Calculated properties

Ti<sub>4</sub>CoAu in P4/mmm by SevenNet-0 (machine-learned potential) -> formation energy -0.40 eV/atom
CsCl-type ZnY by r²SCAN -> density of states within about 0.2 eV of the Fermi level 0.902 states/eV per atom, mean Fermi velocity 3.861 10⁵ m/s, shear modulus (Hill average) 38.82 GPa, Young's modulus (Hill average) 97.28 GPa, elastic constant C11 101.0 GPa, elastic constant C12 47.94 GPa [expt.: C11 94 GPa, C12 46.5 GPa (single crystal, single-crystal measurement)]
Ni<sub>2</sub>AlIn in Pmma, shear strain of +1.2% between the [010] and [100] directions by BEEF-vdW -> density of states within about 0.4 eV of the Fermi level 0.473 states/eV per atom
Ni3Fe2Co in Amm2 by MEAM (force field) (remark: without LO-TO splitting) -> highest zone-center phonon 291 cm-1
Ni<sub>2</sub>Ge in P4/nmm, +2% (001) biaxial strain by r²SCAN -> density of states within about 0.2 eV of the Fermi level 0.282 states/eV per atom, energy relative to the unstrained cell 7.476 meV/atom, mean in-plane stress, positive in tension 4.929 GPa
V<sub>2</sub>MnS<sub>4</sub>Se<sub>2</sub> in P3m1 by LDA -> magnetic moment 0.21 μB/atom
K<sub>2</sub>CdCl<sub>4</sub> in C2/m by r²SCAN -> formation energy -1.86 eV/atom
Ca2In in Pnma, -1% biaxial strain in the (001) plane by PET-MAD-S 1.6 (machine-learned potential) -> volume 31.5 Å³/atom [expt.: unstrained Ca2In (Pnma): volume 32.53 Å³/atom (diffraction)]
C<sub>10</sub>H<sub>6</sub>O<sub>6</sub> in C2/c, at 6 GPa by r²SCAN+D3(BJ) -> change in volume -18.17 %
VCoGe<sub>2</sub> in P4/nmm, -0.5% (001) biaxial strain by SevenNet-l3i5 (machine-learned potential) -> volume 14.0 Å³/atom
Ta3HfO8 in I4/mmm by HSE (remark: doubtful: the cell's symmetry or starting geometry may have kept it from a lower structure) -> volume 10.3 Å³/atom
TlPbIBr<sub>2</sub> in Cmc2<sub>1</sub> by revTPSS (remark: doubtful) -> hole mass (harmonic mean over directions) 0.807 m_e
In<sub>2</sub>Ga<sub>3</sub>Al<sub>3</sub>As<sub>8</sub> in P3m1 by PET-OMat-S (machine-learned potential) -> formation energy -0.34 eV/atom
C<sub>10</sub>H<sub>24</sub>P<sub>2</sub>O<sub>4</sub> in C2/m, at 2 GPa by LDA (remark: doubtful) -> hole mass (harmonic mean over directions) 2.289 m_e
Sr<sub>2</sub>Ca<sub>2</sub>SiGe in Imma, -1.5% (001) biaxial strain by HSE -> computed band gap 0.75 eV
CrAu<sub>3</sub> in Pm-3m, -2% (001) biaxial strain by LDA -> volume 15.9 Å³/atom
Sc<sub>8</sub>ZrN<sub>6</sub> in R-3 by HSE12s -> computed band gap 0.00 eV
Hf<sub>2</sub>TiSiC<sub>4</sub> in P3m1, P3m1-ordered, unlike-pair fraction 30% by HSE -> volume 13.7 Å³/atom
MgZnSn2Sb4 in I-4 by HSE -> volume 33.1 Å³/atom
AgCu<sub>4</sub>NiIn<sub>2</sub> in Pm by PET-OMat-S (machine-learned potential) (remark: without LO-TO splitting) -> highest zone-center phonon 205 cm-1
RhCu<sub>2</sub>Al<sub>4</sub> in Cmmm by MACE-MPA-0 (machine-learned potential) -> formation energy -0.49 eV/atom
Sr<sub>3</sub>ZnO<sub>4</sub> in Amm2 by MACE-MPA-0 (machine-learned potential) -> lowest optical phonon at the zone centre (negative if imaginary) -76.27 cm⁻¹
HgTe in P6<sub>3</sub>/mmc, at 0.5 GPa by GGA-PBEsol -> volume 33.1 Å³/atom [expt.: HgTe (F-43m) at ambient pressure: volume 33.50 Å³/atom (diffraction)]
MgSn<sub>4</sub>Se<sub>5</sub> in I4/m by MACE-MPA-0 (machine-learned potential) -> volume 26.7 Å³/atom
Pd<sub>2</sub>B in Pnnm, [010] axis strained uniaxially by -2.4% by PET-OMat-S (machine-learned potential) -> volume 12.9 Å³/atom [expt.: unstrained Pd2B (Pnnm): volume 12.47 Å³/atom (diffraction)]
orthorhombic BaTiO<sub>3</sub>, shear strain of +3.6% between the [001] and [010] directions by HSE -> computed band gap 3.66 eV [expt.: BaTiO3 (P4mm): band gap 3.2 eV (undoped)]
Ru<sub>3</sub>Ir<sub>4</sub>Co in Amm2 by SevenNet-l3i5 (machine-learned potential) -> lowest optical phonon at the zone centre (negative if imaginary) 70.58 cm⁻¹
AgCrP<sub>2</sub>S<sub>6</sub> in P2/c, [001] axis strained uniaxially by -1.2% by r²SCAN+rVV10 (remark: not the ground state) -> volume 20.2 Å³/atom [expt.: unstrained AgCrP2S6 (P2/c): volume 20.25 Å³/atom (293 K, diffraction)]
Sc<sub>4</sub>In<sub>3</sub>N<sub>7</sub> in I4/mmm by r²SCAN -> volume 12.0 Å³/atom
Ga<sub>2</sub>SeS in P-3m1 by LDA (remark: without LO-TO splitting) -> highest zone-center phonon 345 cm-1 [expt.: GaSe0.5S0.5 (alloy, layered hexagonal, P63/mmc): highest zone-centre phonon 340 cm⁻¹ (Raman spectroscopy)]
Sb<sub>2</sub>O<sub>2</sub>Se in Immm, at 0.5 GPa by rMS-RPBEl -> density of states within about 0.2 eV of the Fermi level 0.073 states/eV per atom
Sc2S2Se in Immm by GGA-PBEsol (remark: without LO-TO splitting) -> highest zone-center phonon 327 cm-1